Simulation summary

- cuprostibite (dicopper antimonide): PBE calculated band gap E_g 0.00 eV; vs experimental value: band gap 0 eV (a metal, no gap)
- WS2 (P63/mmc), sheet, 2 layers: PBE+D3(BJ) average distance from each atom to its closest neighbor 2.409 Å, separation of the outermost nuclei along the surface normal 9.236 Å, average interlayer distance d 6.085 Å
- Ga2Al2GeO8 (Cm), neutral Al vacancy (4-fold site), 26-atom cell, from the pure elements: PBE E_form 11.96 eV
- 3R-MoSSe (R3m), sheet, 2 layers: LDA cleavage energy 0.35 J m⁻²
- ordered Sb₂Se₁.₅Te₁.₅ (P1̄), P-on-Te substitution (3-fold site), 1 out of 9: revPBE (remark: doubtful: it includes the strain energy of another functional's geometry) substitutional energy 1.11 eV
- (001)-oriented gamma-lithium aluminate surface, d_slab = 6.3 Å: PBEsol surface energy per unit area 1.69 J m⁻²
- TiBaGe (P4/nmm), In-on-Ge substitution, biaxial ε_∥ = -1.6% on (001), 25% In: PBEsol density of states within about 0.4 eV of the Fermi energy 1.340 states/eV per atom
- Al4AsP3 (P-43m): PBEsol effective mass of electrons 0.29 mₑ
- Pt (Fm-3m), (001) surface, 9.9 Å film: PBE+SOC WF 5.59 eV; vs experimental value: Pt (Fm-3m): work function 5.6 eV (before Cs adsorption)
- HfZrH4 (C2/m), neutral N interstitial, 24-atom cell: RPBE density of states within about 0.4 eV of the Fermi energy 0.278 states/eV per atom
- PtCoGeSi (P2₁): MS2 density of states within about 0.2 eV of the Fermi energy 0.495 states/eV per atom
- NiCo₂S₄ (nickel cobalt sulfide) (I4₁/amd), Pt-on-Co substitution, 1 out of 8: PBEsol lattice parameter along the a axis 6.551 Å, cell length c 9.276 Å, average bond length at the dopant site (6 nearest neighbors) 2.349 Å, ΔV/V (per-atom volumes) 2.376 %
- Sr2Sc2CAs2 (P-6m2), neutral Sc vacancy (6-fold site), 28-atom cell, from the pure elements: PBEsol E_form 4.12 eV
- NiAl (nickel monoaluminide) (P2₁3), (001) face, d_slab = 4.6 Å: MACE-MPA-0 (machine-learned potential) surface energy per unit area 1.77 J m⁻²
- Ni₄PdIrZr₂Si₈ (Pm): PBEsol density of states within about 0.4 eV of the Fermi energy 0.348 states/eV per atom, ΔE_mix vs. Pm ZrPdNi₂Si₄ and Pm ZrIrNi₂Si₄ -9.727 meV per atom
- stishovite (silica) (P4₂/mnm), (110) face, d_slab = 8.9 Å: HSE06@PBE calculated band gap E_g 5.58 eV; vs experimental value: bulk SiO2 (P42/mnm): optical gap 8.75 eV (single crystal, 290 K, optical absorption threshold)
- GeSSe (P3m1), 2D form, 2-layer-thick film: HSE06 (remark: doubtful: the step to a band edge, which was taken from another method's bands, may not hold here) electron affinity 5.89 eV
- (110)-oriented cubic zirconium carbide surface, d_slab = 10.0 Å: PBE WF 3.22 eV; vs experimental value: ZrC (Fm-3m): work function 3.8 eV
- ordered MoS₀.₅Se₁.₅ (Cm), 2D form, number of layers: 1: PBE+D3(BJ) average distance from each atom to its closest neighbor 2.465 Å, separation of the outermost nuclei along the surface normal 3.406 Å, lattice parameter along the a axis 3.249 Å, lattice parameter b 5.624 Å
- SnSiO4 (Pmn21), (100) surface, 4.4 Å film: LDA valence band maximum below the vacuum level 7.05 eV
- In2PSb (R3m), (11-20) surface, 8.9 Å film: PBE average distance from each atom to its closest neighbor 2.640 Å, film thickness measured between the outermost atomic centers 7.782 Å, shortest interatomic contact 2.556 Å
- Sr2SnTiO6 (P4mm): SevenNet-l3i5 (machine-learned potential) V/N 13.2 Å³ per atom
- ordered Hf₀.₅Ti₀.₅C (P4/mmm): MACE-MPA-0 (machine-learned potential) isotropic shear modulus μ (Hill approximation) 191.0 GPa, polycrystalline Young's modulus (Hill) 454.7 GPa, elastic stiffness constant C11 498.3 GPa, elastic stiffness constant C12 147.0 GPa, elastic stiffness constant C13 94.39 GPa, elastic stiffness constant C33 535.7 GPa
- (112̄0)-oriented VTl₂CS surface (P6̄m2), d_slab = 3.5 Å: r2SCAN magnetic moment per atom 0.20 μB per atom